Computed values

wurtzite GaN [P63mc], Fe substituting for Ga, 1 in 24
functional: MACE-MPA-0 (machine-learned potential)
substitution energy: 2.4 eV

C49 HfSi₂
functional: PBE
electronic density of states near the Fermi level (within about 0.2 eV): 0.242 states/eV per atom

(001)-oriented LiScO₂ surface [P4₁2₁2, No. 92], t_film = 6.6 Å
functional: MACE-MPA-0 (machine-learned potential)
surface energy σ: 1.2 J/m2

PbHCl [P6₃/mmc, No. 194]
functional: PBEsol
cell length a: 3.924 Å
c: 8.524 Å

ordered Sr₀.₅Ca₀.₅Br₂ [R3̄m, No. 166]
functional: HSE06@PBE
calculated E_gap: 5.1 eV

ordered Hg₀.₅Zn₀.₅Te [R3m, No. 160], indium atom occupying a mercury lattice site (In_Hg) (site 2 of 2), with 12.5% indium
functional: optB88-vdW
calculated energy gap between occupied and unoccupied states: 0.000 eV

Ta₆In₅ [P6₃/mmc, No. 194]
functional: PBE
electronic density of states near the Fermi level (within about 0.4 eV): 0.510 states/eV per atom

LiMgZnMn3O8 [R3m]
functional: PBEsol
magnetization M: 0.6 μ_B/atom

Mg3Si2GeN6 [P31m]
functional: PBEsol
ρ: 3.526 g/cm^3
⟨dNN⟩: 1.802 Å
cell length a: 5.415 Å
c: 5.300 Å
⟨dNN⟩ for Ge: 1.752 Å
⟨dNN⟩ for Si: 1.645 Å

Sn2Ge3SeTe4 [Cm], (010) surface, 8.5 Å film
functional: PBEsol
remark: doubtful: the k-mesh, or the interpolation on it, may be too coarse
VBM depth below vacuum: 4.6 eV

Zr₄Al₂CN [P3̄m1, No. 164], boron atom occupying a carbon lattice site (B_C), 1 in every 4 substituted
functional: optB88-vdW
electronic density of states near the Fermi level (within about 0.4 eV): 0.394 states/eV per atom

InAs, slab model of the (110) surface, thickness ≈ 9 Å, Sb substituted for the outermost As
functional: HSE06@PBE
calculated E_gap: 1.1 eV

LiCrSSe [R3m, No. 160], neutral vacant sulfur site (Va_S), 28-atom cell, chemical potentials of the pure elements
functional: WC
remark: doubtful: it includes the strain energy of another functional's geometry
defect formation enthalpy ΔHf: 3.3 eV

MgCd₂Hg₃S₆ [Cm, No. 8]
functional: r2SCAN
calculated E_gap: 0.8 eV

Sn₂SiGeO₈ [P1, No. 1]
functional: PBEsol
average bond length from Ge to its 4 closest atoms: 1.767 Å

YBi2SbS6 [Cm], sheet, 2 layers
functional: optB86b-vdW
remark: doubtful
VBM depth below vacuum: 5.8 eV

Ca₂CrWO₈ [I4̄m2, No. 119]
functional: PBEsol+U
volume: 14 Å^3/atom

B₆C₃SeS₂, 2D sheet
functional: PBEsol
remark: doubtful: the cell and its end members may not have kept one structure
alloy formation energy referenced to the corresponding B₂CSe and B₂CS sheets: -10.90 meV/atom

Mg2Zn2SnSiO8 [Imm2]
functional: PBEsol
electron band mass: 0.28 mₑ

GaAlO3 [R-3], (10-11) surface, 16.1 Å film
functional: HSE06@PBE
calculated smallest direct gap: 4.604 eV
lab value: GaAlO3 (alloy, R-3c): band gap 6.45 eV (film, XPS energy-loss onset)

Lu₂AlGaB₈ [Amm2, No. 38], neutral vacant boron site (Va_B) (site 1 of 5), 24-atom cell, chemical potentials of the pure elements
functional: r²SCAN+SOC
remark: doubtful: it includes the strain energy of another functional's geometry
defect formation enthalpy ΔHf: 2.4 eV

Cu₂CdSnO₄ [P312, No. 149], neutral vacant oxygen site (Va_O) (4-fold site), 24-atom cell, chemical potentials of the pure elements
functional: PBEsol
defect formation enthalpy ΔHf: 3.2 eV

CaNi₂P₂ [I4/mmm, No. 139], neutral vacant calcium site (Va_Ca), supercell of 25 atoms
functional: PBEsol
electronic density of states near the Fermi level (within about 0.4 eV): 0.545 states/eV per atom

As₂O₃ [Fdd2, No. 43]
functional: r²SCAN+D3(BJ)
cell length a: 8.523 Å
c: 4.447 Å
ρ: 3.917 g/cm^3
⟨dNN⟩: 1.782 Å
average spacing between adjacent layers: 4.426 Å
lab value: As2O3 (arsenolite, Fd-3m): density 3.86 g/cm³ (298 K)